Simulation summary

## Mg3Cd5S6Se2 [Cm], neutral Mg interstitial, 32-atom cell
SCAN0 results
theoretical widest gap near the Fermi level: 2.347 eV
theoretical gap between filled and empty levels: 2.347 eV

## 2H-MoSe2 [P63/mmc]
HSE06+D3(BJ) results
theoretical widest gap near the Fermi level: 1.124 eV
theoretical gap between filled and empty levels: 1.124 eV
experiment: band gap = 1.1 eV (2H, indirect, bulk)

## Ge (germanium) [P-3m1, No. 164]
B3PW91 results
theoretical widest gap near the Fermi level: 0.265 eV
theoretical gap between filled and empty levels: 0.265 eV

## Cs2CuAuI6 [I4/mmm, No. 139]
DD-r2SCANH results
theoretical widest gap near the Fermi level: 1.661 eV
theoretical gap between filled and empty levels: 1.313 eV

## monoclinic CaGe2O5, As_Ge defect (6-fold site), doped with 25% arsenic
HSE06 results
theoretical widest gap near the Fermi level: 2.753 eV
theoretical gap between filled and empty levels: 0.000 eV

## In3GaAl3N7 [Cm, No. 8]
HSE06 results
theoretical widest gap near the Fermi level: 2.122 eV
theoretical gap between filled and empty levels: 2.122 eV

## ordered MoS0.5Se1.5 [Pmm2, No. 25]
HSE06 results
theoretical widest gap near the Fermi level: 1.256 eV
theoretical gap between filled and empty levels: 1.256 eV

## Cd4Hg3Se2Te5 [P1, No. 1], neutral V_Te defect (site 5 of 5), 28-atom supercell
HISS+SOC results
theoretical widest gap near the Fermi level: 1.313 eV
theoretical gap between filled and empty levels: 1.313 eV

## beta-trilithium tantalate [C2/c, No. 15]
WC results
theoretical widest gap near the Fermi level: 4.613 eV
theoretical gap between filled and empty levels: 4.613 eV
experiment: smallest direct gap = 4.85 eV (diffuse reflectance)

## ScCuOS [R-3m], Se substituting for O, 1 in 8
HSE06 results
theoretical widest gap near the Fermi level: 2.002 eV
theoretical gap between filled and empty levels: 2.002 eV

## RbLaW2O8 (rubidium lanthanum tungstate) [C2/m, No. 12], Cl_O defect (site 4 of 5), on 1 of 16 sublattice sites
HSE06 results
theoretical widest gap near the Fermi level: 2.786 eV
theoretical gap between filled and empty levels: 2.220 eV
net spin moment of the cell: 1 μB

## HfZrN2O [I4mm, No. 107], neutral H_i defect, 25-atom supercell
r²SCAN results
theoretical widest gap near the Fermi level: 2.309 eV
theoretical gap between filled and empty levels: 0.000 eV